First-principles data

| Compound | Space group | Case | Theory | Remark | Result | measured |
|---|---|---|---|---|---|---|
| hexagonal Sc<sub>4</sub>TlSe<sub>3</sub> | P6<sub>3</sub>/mmc, #194 | - | r2SCAN+rVV10 | - | net moment 0.00 μB per atom | - |
| La24In7AlO48 | Cm | - | r2SCANh | - | energy of formation -3.29 eV per atom | - |
| CuCdAlTe3 | Cm | (010) surface | r2SCAN+rVV10 | - | semilocal electron affinity 3.62 eV; semilocal ionisation energy 4.75 eV | - |
| monoclinic Mn<sub>3</sub>Sr<sub>8</sub>N<sub>8</sub> | C2/m, #12 | - | r2SCAN meta-GGA | - | largest atomic moment 3.16 μB; magnetisation 0.03 T; size of the spin polarisation at Fermi level 91 %; lead of parallel spins over the best other order -13 meV per magnetic atom | - |
| hexagonal Sn<sub>3</sub>Cd<sub>6</sub>K<sub>2</sub> | P-62m, #189 | - | r2SCAN+rVV10 | - | shear modulus 15 GPa; Young's modulus 39 GPa | - |
| cubic Cu<sub>3</sub>AsS<sub>4</sub> | P-43m, #215 | - | r2SCAN meta-GGA | - | density 3.61 g/cm³; energy above competing phases 299 meV/atom; cohesive energy 3.30 eV/atom | Cu3AsS4 (enargite, Pmn21): density 4.45 g/cm³ (natural mineral) |
| (010)-oriented orthorhombic Y<sub>3</sub>GeSe<sub>2</sub> surface | Immm, #71 | - | r2SCAN+rVV10 | - | surface energy 0.87 J/m² | - |
| orthorhombic Al<sub>2</sub>Ti | Cmmm, #65 | - | r2SCAN meta-GGA | - | net moment 0.00 μB per atom | - |
| orthorhombic Sr<sub>2</sub>Ge | Pnma, #62 | - | HSE06 hybrid DFT | - | theoretical least direct gap 0.74 eV; theoretical band gap with spin-orbit coupling 0.74 eV | - |
| (10-11)-oriented CuPt-ordered AlGaAs<sub>2</sub> surface | - | - | r2SCAN+rVV10 | may be polar | surface energy 1.14 J/m² | - |
| tetragonal Zn<sub>4</sub>CdSe<sub>5</sub> | I-4m2, #119 | - | HSE06 hybrid DFT | - | theoretical least direct gap 2.16 eV; theoretical band gap with spin-orbit coupling 2.02 eV | Cd0.2Zn0.8Se (alloy, zincblende, F-43m): band gap 2.37 eV (film, 300 K, spectroscopic ellipsometry) |
| orthorhombic SnTl<sub>2</sub>O<sub>3</sub> | Pnma, #62 | - | r2SCAN meta-GGA | - | electronic permittivity by r2SCAN 6.43 | - |
| alpha-MoO<sub>3</sub> | - | - | r2SCAN+U | - | density 4.61 g/cm³; energy above competing phases 29 meV/atom | density 4.71 g/cm³ (molybdite, 299 K, X-ray density) |
| orthorhombic Fe<sub>2</sub>USiC | Cmcm, #63 | - | r2SCAN meta-GGA | - | density 9.50 g/cm³; energy above competing phases -16 meV/atom; cohesive energy 5.72 eV/atom; states at Fermi level 0.66 per eV per atom | - |
| rhombohedral InO<sub>3</sub>H<sub>3</sub> | R-3, #148 | start: r²SCAN | G0W0@r2SCAN | - | least direct gap by G0W0 from r2SCAN 5.78 eV; excess of the least direct gap over the band gap by G0W0 from r2SCAN 0.14 eV | InO3H3 (Im-3): band gap 5.15 eV |
| tetragonal Ga<sub>3</sub>CuAs<sub>2</sub>Te<sub>2</sub> | P-4m2, #115 | F interstitial | a hydrogen-like model (on r2SCAN+rVV10's band mass) | a hydrogen-like estimate | defect's acceptor level, above the valence-band top 0.04 eV; defect's deepest level, from the nearer band edge 0.04 eV | - |
| tetragonal In<sub>5</sub>RuEu | P4/mmm, #123 | - | r2SCAN meta-GGA | - | shear modulus 42 GPa; Young's modulus 103 GPa | - |
| hexagonal Ni<sub>3</sub>Pr<sub>7</sub> | P6<sub>3</sub>mc, #186 | - | BEEF-vdW | - | energy of formation -0.20 eV per atom | - |
| tetragonal VNbO<sub>5</sub> | P4/nmm, #129 | neutral O vacancy | r2SCAN meta-GGA | - | change of the net moment by a vacancy 0.00 μB | - |
| TlSr16Co7Nb8O48 | Fm-3m | no spin | r2SCAN+U | - | density 6.08 g/cm³ | - |
| monoclinic CrCuP<sub>2</sub>Te<sub>6</sub> | C2, #5 | - | r2SCAN+rVV10 | - | exfoliation energy 18.0 meV/Å²; exfoliation energy without the dispersion term 3.9 meV/Å² | - |
| CrSnSbO6 | P42nm | - | r2SCAN+U | - | energy of formation -1.99 eV per atom | - |
| Mn6Ga2N | Fm-3m | - | r2SCAN meta-GGA | - | net moment 0.00 μB per atom | - |
| orthorhombic perovskite TiBaO<sub>3</sub> | - | - | r2SCAN meta-GGA | - | net moment 0.00 μB per atom | - |
| monoclinic BiNdO<sub>4</sub> | C2/c, #15 | - | r2SCAN meta-GGA | - | volume 14.2 Å³ per atom | - |
| (110)-oriented monoclinic Ge<sub>2</sub>SiSe<sub>6</sub> surface | C2/c, #15 | - | r2SCAN+rVV10 | - | surface energy 0.50 J/m² | - |
| monoclinic FeCaF<sub>5</sub> | P2<sub>1</sub>/c, #14 | - | r2SCAN+U | - | energy of formation -3.32 eV per atom | - |
| rhombohedral BiLa<sub>2</sub>Te | R-3m, #166 | - | r2SCAN+rVV10 | - | energy of formation -1.59 eV per atom | - |
| hexagonal Ir<sub>5</sub>La | P6/mmm, #191 | - | r2SCAN meta-GGA | - | energy of formation -0.31 eV per atom | - |
| RbCuMnSe2 | I-4m2 | - | the RPA on the spins' coupling (on r2SCAN+U's orbitals) | - | lead of parallel spins by the RPA -75 meV per magnetic atom; coupling across one anion by the RPA -18.9 meV | - |
| trigonal Al<sub>35</sub>PtN<sub>36</sub> | P3m1, #156 | - | r2SCAN meta-GGA | - | density 3.61 g/cm³; energy above competing phases 64 meV/atom; cohesive energy 5.74 eV/atom | - |
| hexagonal TlZr<sub>3</sub>C<sub>2</sub> | P6<sub>3</sub>/mmc, #194 | - | HSE06 hybrid DFT | - | theoretical band gap 0.00 eV | - |